First-principles data

- monoclinic MgCd5S2Te4 [Cm, no. 8]: GW (G₀W₀@r2SCAN) calculated largest gap near EF 1.154 eV, calculated gap between the highest occupied and lowest unoccupied levels 1.154 eV
- orthorhombic LaTaO4 [Cmc2_1, no. 36], Gd_La defect, substitution level 1/4: B3PW91 calculated largest gap near EF 5.106 eV, calculated gap between the highest occupied and lowest unoccupied levels 5.106 eV, net spin magnetisation per cell 7 Bohr magnetons, highest spin magnetic moment among all atomic sites 6.832 Bohr magnetons
- triclinic In3GaSe4 [P1, no. 1], V_Se^{0} defect (site 2 of 8), 32 atoms/cell: HSE06+D3(BJ) calculated largest gap near EF 0.952 eV, calculated gap between the highest occupied and lowest unoccupied levels 0.952 eV
- triclinic FeGe11N12O6 [P1, no. 1]: HSE06 calculated largest gap near EF 2.073 eV, calculated gap between the highest occupied and lowest unoccupied levels 1.242 eV, highest spin magnetic moment among all atomic sites 3.694 Bohr magnetons
- triclinic Pb5CdSe3Te3 [P1, no. 1], V_Pb^{0} defect (next to 5 Se and 1 Te), 24 atoms/cell: HSE06 calculated largest gap near EF 1.183 eV, calculated gap between the highest occupied and lowest unoccupied levels 0.000 eV
- monoclinic HgZn3Te4 [Pm, no. 6], V_Te^{0} defect (site 3 of 4), 32 atoms/cell: HSE06 calculated largest gap near EF 1.645 eV, calculated gap between the highest occupied and lowest unoccupied levels 1.645 eV
- NaAlPO4F [C2/c], As substituting for P, 1 in 4: DD-r2SCANH calculated largest gap near EF 9.730 eV, calculated gap between the highest occupied and lowest unoccupied levels 9.730 eV
- BiSF, O_S defect in a sheet, O doping level: 25%: HSEsol calculated largest gap near EF 2.453 eV, calculated gap between the highest occupied and lowest unoccupied levels 2.453 eV
- chalcopyrite CuGaSe2, Ta_Ga defect, substitution level 1/10: PBEsol (remark: doubtful) calculated largest gap near EF 0.300 eV; vs measured: undoped CuGaSe2 (chalcopyrite, I-42d): band gap = 1.7 eV (298 K)
- monoclinic CsAg3Se2 [C2/m, no. 12]: revM11 calculated largest gap near EF 5.593 eV, calculated gap between the highest occupied and lowest unoccupied levels 5.593 eV
- MgC2O4 [P21/c]: HSE06 calculated largest gap near EF 5.268 eV, calculated gap between the highest occupied and lowest unoccupied levels 5.268 eV
- orthorhombic Cu2ZnGeS4: HSE06 calculated largest gap near EF 1.845 eV, calculated gap between the highest occupied and lowest unoccupied levels 1.845 eV; vs measured: band gap = 2.0 eV (orthorhombic)
- Al4AsSb3 [I-42m]: rMGGAC calculated largest gap near EF 1.856 eV, calculated gap between the highest occupied and lowest unoccupied levels 1.856 eV
- AgC₄N₃ [Ima2], Be dopant on an Ag site, 1 of 4 replaced: HSE06+D3(BJ) calculated largest gap near EF 2.811 eV, calculated gap between the highest occupied and lowest unoccupied levels 0.947 eV, net spin magnetisation per cell 1 Bohr magnetons, highest spin magnetic moment among all atomic sites 0.083 Bohr magnetons
- cubic CaSiO3 perovskite, Au_Ca defect, substitution level 1/8: DD-r2SCANH (remark: doubtful: the cell's symmetry or starting geometry may have kept it from a lower structure) calculated largest gap near EF 4.123 eV, calculated gap between the highest occupied and lowest unoccupied levels 1.539 eV
- triclinic Cd6HgTe7 [P1, no. 1]: DSH calculated largest gap near EF 1.232 eV, calculated gap between the highest occupied and lowest unoccupied levels 1.232 eV
- Ba2ThCu2S5 [C2/m], Mg substituting for Cu, 1 in 6: HSE06 calculated largest gap near EF 1.719 eV, calculated gap between the highest occupied and lowest unoccupied levels 0.000 eV; vs measured: undoped Ba2ThCu2S5 (C2/m): band gap = 1.86 eV (single crystal, single-crystal optical measurement)
- rhombohedral Cd3HgS2Te2 [R3m, no. 160]: HSE06 calculated largest gap near EF 0.491 eV, calculated gap between the highest occupied and lowest unoccupied levels 0.491 eV
- LiNbO3-type MgTiO3 [R3c]: DD-RSH-CAM calculated largest gap near EF 6.646 eV, calculated gap between the highest occupied and lowest unoccupied levels 6.646 eV; vs measured: MgTiO3 (R-3): band gap = 3.7 eV (298 K)
- wurtzite CdTe [P6_3mc, no. 186]: DD-RSH-CAM calculated largest gap near EF 1.910 eV, calculated gap between the highest occupied and lowest unoccupied levels 1.910 eV; vs measured: CdTe (P63mc): band gap = 1.47 eV (film, UV-Vis absorption)
- monoclinic PbTiO3 [C2/c, no. 15]: LDA calculated largest gap near EF 2.593 eV, calculated gap between the highest occupied and lowest unoccupied levels 2.593 eV
- monoclinic Cd5ZnS5Te [Cm, no. 8], P_S defect (site 3 of 5), substitution level 1/15: PBEsol calculated largest gap near EF 0.543 eV, calculated gap between the highest occupied and lowest unoccupied levels 0.000 eV
- triclinic CsSnTe2S [P-1, no. 2]: r²SCAN calculated largest gap near EF 1.214 eV, calculated gap between the highest occupied and lowest unoccupied levels 1.214 eV
- tetragonal Zn3S2Se [P-4m2, no. 115]: HSE06 calculated largest gap near EF 2.871 eV, calculated gap between the highest occupied and lowest unoccupied levels 2.871 eV